Computed values

r²SCAN run on TlLiO₂ [No. 141], in the unit cell of LiScO₂ finished: calculated energy band gap = 0.0 eV
GGA-PBEsol run on La₃KCs₂S₆ [No. 12] finished: calculated energy band gap = 2.4 eV
GW (G0W0 from PBE) run on carborundum (SiC) [No. 156] finished: calculated energy band gap = 2.6 eV; vs expt.: SiC (phase not stated): band gap 3.0 eV (indirect, at low temperature)
GW (G0W0 from PBE) run on zinc-blende InP [F-43m], +2.4% uniaxial strain along [111], other dimensions held finished: calculated energy band gap = 0.9 eV; vs expt.: unstrained InP (cubic (-43m), F-43m): band gap 1.35 eV
PBE+D3(BJ) run on beta-elemental tin [No. 141], at 3 gigapascals finished: calculated energy band gap = 0.0 eV; vs expt.: Sn (I41/amd) at ambient pressure: band gap 0 eV (a metal, no gap)
PBE0@PBE run on Be₂TeS [No. 115] finished: calculated energy band gap = 3.0 eV
HSE03 run on PdZrSi [No. 216] finished: calculated energy band gap = 0.9 eV
GGA-PBEsol run on O3-ScNaO₂, (0001) biaxial strain, ε_∥ = +2%, ε_⊥ = 0 finished: calculated energy band gap = 4.1 eV
r²SCAN run on AlCu₂Ag [No. 187], in the unit cell of AgCu₂Sn finished: calculated energy band gap = 0.0 eV
GGA-PBE run on NbVCB [No. 160], in the unit cell of VNbCN finished: calculated energy band gap = 0.0 eV
HSE06 run on YKO₂ [No. 166] finished: calculated energy band gap = 5.6 eV
HSE06@PBE run on β-CdH₂O₂ finished: calculated energy band gap = 3.3 eV; vs expt.: CdH2O2 (P-3m1): band gap 4.45 eV (nanostructure, 40 nm, optical absorption)
HSE06@PBE run on chalcopyrite magnesium germanium diarsenide finished: calculated energy band gap = 1.4 eV
HSE06@PBE run on B1 rubidium bromide finished: calculated energy band gap = 5.5 eV; vs expt.: band gap 7.2 eV
GW (G0W0 from PBE) run on rock-salt calcium monotelluride finished: calculated energy band gap = 2.8 eV; vs expt.: optical gap 4.1 eV
GGA-PBE run on L10 AuCu [P4/mmm], at 12 GPa finished: calculated energy band gap = 0.0 eV
HSE06 run on zinc-blende ZnS [No. 216], -2% equibiaxial strain in (001) finished: calculated energy band gap = 3.5 eV; vs expt.: unstrained ZnS (β, F-43m): band gap 3.6 eV (0 K)
PBE0@PBE run on Al₂InP₃ [No. 119], in the unit cell of InAl₂As₃ finished: calculated energy band gap = 2.8 eV
PW91 run on InAlO3 [R3m], -1.2% biaxial strain in the (0001) plane finished: calculated energy band gap = 2.0 eV
GGA-PBE run on AlYGe [No. 109], in the unit cell of LaAlGe finished: calculated energy band gap = 0.0 eV
GGA-PBE run on GaAlN2 [P3m1], on the lattice of InAlN2 finished: calculated energy band gap = 1.7 eV
GGA-PBEsol run on zinc-blende cadmium(II) selenide, +2.4% equibiaxial strain in (001) finished: calculated energy band gap = 0.3 eV; vs expt.: unstrained CdSe (zincblende, F-43m): band gap 1.7 eV (300 K)
PBE+SOC run on hcp elemental magnesium finished: calculated energy band gap = 0.0 eV; vs expt.: band gap 0 eV (a metal, no gap)
LDA run on RbScS2 [R-3m] finished: calculated energy band gap = 1.5 eV